Calculated properties

Within PBEsol, Ni5In3 [Cmmm] (under biaxial strain of +1.6% in the (010) plane) is found to have a mean atomic volume of 13.9 A^3/atom.
Cu2Ga2SeTe3 [Amm2] was studied in PET-MAD-S 1.6 (machine-learned potential), where its mean atomic volume equals 26.1 A^3/atom.
AuAgCo2In2 [P3m1] was studied in OFR2, where its net magnetic moment μ equals 0.44 μB per atom.
Within r²SCAN+D3(BJ), C4H10N2S4 [P21/c] (applied [010]–[001] shear of +1.5%) is found to have a calculated direct gap Eg,dir of 0.853 eV.
Ba4PtSeI2 [P2/m] was studied in HSE06, where its density of electronic states g(E) within roughly 0.2 eV on either side of the Fermi level equals 0.425 states/eV per atom.
γ-manganous sulfide (pressurized to 1.5 GPa) was studied in r²SCAN (remark: not the ground state), where its maximum local spin moment equals 4.277 Bohr magnetons. In experiments on MnS (wurtzite, P63mc) at ambient pressure, the ordered moment is 5 μB (for Mn).
KCr2F7 [Cmmm] was studied in PBEsol (remark: not the ground state), where its mean atomic volume equals 12.8 A^3/atom.
Within HSE03, LaNdBiO2 [P4/mmm] is found to have a maximum local spin moment of 2.829 Bohr magnetons.
Within PBEsol, Zr10PdPt [C2/m] (remark: without LO-TO splitting) is found to have a highest phonon wavenumber at q = 0 (without LO–TO splitting) of 207 cm-1.
CuAgC4N6 [Amm2] was studied in PET-OMat-S (machine-learned potential) (remark: doubtful: it relaxed to a cell whose proportions differ from the given one's by over 8%), where its mean atomic volume equals 18.2 A^3/atom.
Within r²SCAN-L, Cd7PbS7Se [R3m] (remark: doubtful: it includes the strain energy of another functional's geometry) is found to have an E_form of -0.73 eV per atom.
Within MACE-MPA-0 (machine-learned potential), ZrSi3C2Ge2 [Cm] (pressurized to 1.5 GPa) is found to have a mean atomic volume of 14.8 A^3/atom.
Within PET-MAD-S 1.6 (machine-learned potential), PbZn2SnS4 [Pmmm] is found to have an E_form of -0.45 eV per atom.
Within r²SCAN, Ba2LaRuO6 [R-3] (+2% [0001] uniaxial strain) is found to have a net magnetic moment μ of 0.30 μB per atom.
L12 PtNi3 [Pm-3m] (under biaxial strain of +1% in the (111) plane) was studied in MEAM (force field), where its elastic strain energy equals 2.795 meV/atom and its average of the two in-plane principal stresses (tension taken as positive) equals 3.643 GPa.
Within rev-vdW-DF2, As2Te3 [Pnma] (remark: doubtful: it relaxed to a cell whose proportions differ from the given one's by over 8%) is found to have a mean atomic volume of 29.9 A^3/atom. In the lab, As2Te3 (C2/m) shows a volume of 28.45 Å³/atom (diffraction).
Zr2PdNi3Al2 [P3m1] was studied in r²SCAN-L, where its calculated band gap Eg equals 0.00 eV.
Pb3ZnS4 [R-3m] was studied in PBEsol, where its mean atomic volume equals 23.0 A^3/atom.
SrMg2Ni [Cmcm] was studied in BEEF-vdW, where its mean atomic volume equals 24.6 A^3/atom.
In6IrTeSe [P-62c] was studied in PBEsol, where its E_form equals -0.13 eV per atom.
Within PBEsol+DMFT, BaRu2SiP [I4mm] (-3% [001] uniaxial strain) is found to have a highest long-lived on-site d-electron moment in the paramagnetic (PM) phase of 0.037 Bohr magnetons, a largest equal-time local magnetic moment of any d shell of 1.411 Bohr magnetons and a quasiparticle mass renormalisation of 1.090.
Ir2RhCu21 [P2/m] was studied in EV93, where its density of electronic states g(E) within roughly 0.4 eV on either side of the Fermi level equals 0.497 states/eV per atom.
Within GW (G0W0@HSE06), LaY2Sc3O9 [Cm] is found to have a calculated direct gap Eg,dir of 5.663 eV.
gallium monosulfide [P-3m1] was studied in rev-vdW-DF2, where its C33 equals 31.95 GPa, its C44 equals 10.72 GPa and its Poisson's ratio (Voigt–Reuss–Hill average) equals 0.238.
rock-salt stannous sulfide [Fm-3m] (pressurized to 1.5 GPa) was studied in PBEsol, where its mean atomic volume equals 23.2 A^3/atom. When SnS (Fm-3m) at ambient pressure is measured, the volume is 24.39 Å³/atom (diffraction).
Within r²SCAN, Fe2TlTe3 [Cmcm] (parallel spins) is found to have a density of electronic states g(E) within roughly 0.4 eV on either side of the Fermi level of 0.520 states/eV per atom, a spin polarization P close to the Fermi level of 18.73 % and a maximum local spin moment of 2.682 Bohr magnetons.
Within r²SCAN, Ba2AgSbO6 [I4/m] (+1.2% uniaxial strain along [001]) is found to have an electron effective mass m* of 2.20 m₀.
Zr5Se6Te4 [P-3m1] (+1% biaxial strain in the (0001) plane) was studied in HSE06, where its calculated band gap Eg equals 0.00 eV.
KV2Br6 [P-31m] (spins alternating (0001) planes) was studied in PBEsol, where its calculated band gap Eg equals 0.00 eV.
ScAgSe2 [P-421m] was studied in PBEsol, where its mass density equals 6.155 g/cc, its nearest-neighbor distance averaged over all atoms equals 2.633 Å, its lattice constant a equals 6.403 Å, its cell length c equals 4.090 Å and its mean Sc-site bond distance (CN = 6) equals 2.742 Å. As measured, ScAgSe2 (orthorhombic, AgErSe2 type, P212121) has a density of 5.33 g/cm³ (X-ray density).
Within MS0, HfO3 [Cmcm] (under biaxial strain of -0.5% in the (010) plane) is found to have an optical transition energy (median) of 10.08 eV.
Within r²SCAN, AuSb4 [I41/a] is found to have a mean atomic volume of 29.0 A^3/atom.